DFT results

Formula, Space group, System, Theory, Remark, Result, expt.
tetragonal BaTiO3, #99, +2.4% [110] uniaxial strain, DFT-PBEsol, -, lowest optical-branch frequency at the BZ center (negative for an imaginary mode) -194.9 1/cm; average high-frequency dielectric constant 6.430; static refractive index n(0) averaged over directions 2.536, "unstrained BaTiO3 (P4mm): electronic permittivity = 5.8 (square of refractive index), refractive index = 2.4 (average index)"
CrFeRhGe, F-43m, -, hybrid DFT (HSE06), doubtful, V/N 13.3 Å³/atom, -
C10H14O4Pt, #2, "(001) in-plane biaxial strain of +1%, no out-of-plane cell relaxation", r2SCAN0, -, calculated lowest direct bandgap 4.627 eV, -
Cs2LiRhF6, P-3m1, -, DFT-PBEsol, -, V/N 16.9 Å³/atom, -
Ga4BN4As, #160, external pressure of 1 GPa, rev-vdW-DF2, -, average DOS within approximately ±0.2 eV of the Fermi level 0.133 states/eV per atom, -
AgNCO, #8, -, HSE06+D3(BJ), doubtful: it includes the strain energy of another functional's geometry, ΔEf -0.17 eV/atom, -
TaNbAu8Ag2, P4/mmm, +0.75% uniaxial strain along [001], DFT-PBEsol, -, V/N 16.9 Å³/atom, -
Sn6Ge5Si, #156, -, DFT-PBEsol, -, V/N 28.2 Å³/atom, -
Au2CoSn, #216, -, MACE-MPA-0 (machine-learned potential), -, lowest optical-branch frequency at the BZ center (negative for an imaginary mode) 84.18 1/cm, -
TaPd2Ni, I4/mmm, -, HISS, without LO-TO splitting, ω_max(Γ) 253 1/cm, -
LuMg2La, Fm-3m, -, DFT (r2SCAN), -, V/N 28.5 Å³/atom, -
SnO, #87, (100) in-plane biaxial strain of +1.2%, r2SCAN+rVV10, -, hole effective mass (harmonic mean over directions) 1.000 m0; energy relative to the unstrained structure 0.683 meV per atom; avg. in-plane stress (+ = tension) 0.554 GPa, -
B2 FeAl, -, -, DFT (LDA), -, average DOS within approximately ±0.2 eV of the Fermi level 1.190 states/eV per atom; avg. Fermi velocity vF 3.090 10⁵ m/s; spin polarization P close to the Fermi level -55.39 %; maximum local spin moment 0.611 Bohr magnetons, ordered moment = 0 μB (for Fe)
ordered AlTeCl0.5Br0.5, #8, -, DFT (LDA), doubtful: it includes the strain energy of another functional's geometry, ΔEf -0.89 eV/atom, -
HfCuSn, P-62m, -, PET-OMat-S (machine-learned potential), -, V/N 18.7 Å³/atom, -
Dy2IrRu3Si4, C222, -, TASK, -, net magnetic moment μ 0.97 μ_B/atom, -